Crystal, Space group, System, observed, Theory, Remark, Result
α-Ga2O3, R-3c, -0.8% biaxial strain in the (0001) plane, "unstrained Ga2O3 (α, D5_1 type, R-3c): a = 4.96, c = 13.42 Å; unstrained Ga2O3 (α, R-3c): density = 6.44 g/cm³ (X-ray density)", PBEsol, -, cell length a 4.966 Å; c 13.54 Å; crystallographic density Dx 6.457 g cm⁻³; average distance from each atom to its closest neighbor 1.924 Å; minimum first-shell distance around O 1.924 Å; longest O–X distance (X = first-shell neighbor) 2.074 Å
AlIn2ScO6, #146, "R3 site ordering, fraction of unlike pairs = 46%", -, SevenNet-l3i5+D3(BJ) (machine-learned potential), -, ΔHf -2.5 eV atom⁻¹
SiO2, #70, +3.6% uniaxial strain parallel to [001], -, Tersoff (force field), -, strain-induced change in total energy 4.494 meV/atom; uniaxial normal stress (compression negative) 2.783 GPa
ordered W0.75Mo0.25S3, #75, -, -, PBE0@PBE, -, theoretical VBM–CBM gap 2.1 eV
GeSi2O6, #5, +1.2% biaxial strain parallel to (001), -, PBEsol, -, average volume per atom 13 Å³ per atom
GaInSSe, #187, -0.75% biaxial strain parallel to (0001), -, PET-OMAD-S+D3(BJ) (machine-learned potential), -, lowest zone-centre optic mode frequency (negative when imaginary) 24.43 cm^-1
Zn3HgS2Se2, #156, -, -, SevenNet-0 (machine-learned potential), -, elastic stiffness c44 17.26 GPa; Poisson's ratio (Hill) 0.339; longitudinal wave speed cL in a polycrystal 3.886 km/s; transverse elastic wave velocity in the polycrystal 1.917 km/s; elastic Debye temperature θD 223.4 K
ZnMoTa2, #225, -, -, LDA, without LO-TO splitting, ω_max(Γ) 207 cm^-1
MoWNb2Se8, #25, -1% biaxial strain parallel to (010), -, r²SCAN+D3(BJ), -, cell length a 3.344 Å; length of lattice vector b 12.91 Å; c 5.794 Å; crystallographic density Dx 7.288 g cm⁻³; average distance from each atom to its closest neighbor 2.538 Å; minimum first-shell distance around Se 2.520 Å
Ag6GeCrS8, Pm, +2% biaxial strain in the (010) plane, -, PBEsol, doubtful: the gap is so narrow that the bands may be crossed or inverted, theoretical smallest direct gap 0.420 eV
AlYBN3, #156, -, -, r²SCAN, -, ΔHf -0.8 eV atom⁻¹
WSe2, #160, constrained to the WS2 lattice, -, rev-vdW-DF2, -, elastic stiffness c33 152.7 GPa; elastic stiffness c44 48.63 GPa
HgCd2Se3, #156, -, -, LDA, doubtful, elastic stiffness c44 10.07 GPa; Poisson's ratio (Hill) 0.411; longitudinal wave speed cL in a polycrystal 3.477 km/s; transverse elastic wave velocity in the polycrystal 1.353 km/s; elastic Debye temperature θD 151.9 K
Ni2FeMn, #123, -, -, PBE, -, electronic DOS in a window of about ±0.2 eV centered on the Fermi energy 0.761 states/eV per atom; mean magnitude of the group velocity on the Fermi surface 3.642 10⁵ m/s; spin polarization near the Fermi level -43.26 %; largest on-site spin moment 3.385 Bohr magnetons
AlTlMg2I8, #65, -, -, HSE06@PBE, -, theoretical VBM–CBM gap 1.0 eV
VTiO4, #119, F222 starting geometry, -, SCAN, -, electronic DOS in a window of about ±0.2 eV centered on the Fermi energy 0.500 states/eV per atom; spin polarization near the Fermi level 99.92 %; largest on-site spin moment 1.030 Bohr magnetons
Ti2ZrBa3O9, #123, +4.5% [100]/[001] shear strain, -, r²SCAN, doubtful, hole conductivity effective mass (directional harmonic mean) 1.332 m_e
Fe3P2O10, C2/m, -1% uniaxial strain along [100], -, MACE-MPA-0 (machine-learned potential), -, average volume per atom 12 Å³ per atom
Zr2BiNaO6, #99, -, -, HSE06@PBE, -, theoretical VBM–CBM gap 4.3 eV
Fe2Co2PtAu3, P4mm, -, -, PBE, -, "crystallographic density Dx 14.41 g cm⁻³; average distance from each atom to its closest neighbor 2.592 Å; cell length a 3.912 Å; c 7.647 Å; ⟨dNN⟩ (Au site, 12-fold coordination) 2.837 Å"
BiRbCs2F6, #225, constrained to the Cs2RbYF6 lattice, -, HSE06@PBE, -, theoretical VBM–CBM gap 6.1 eV
cubic SnBaO3, #221, relaxed from P4mm, "smallest direct gap = 3.57 eV (cubic perovskite, single crystal, 300 K, STEM-EELS)", HSE06@PBE, -, theoretical smallest direct gap 2.946 eV
dyscrasite (Ag3Sb), #25, -, volume = 18.93 Å³/atom (diffraction), r²SCAN, -, average volume per atom 20 Å³ per atom
Ag17La2, #166, -, -, PET-OMat-S (machine-learned potential), -, ΔHf -0.1 eV atom⁻¹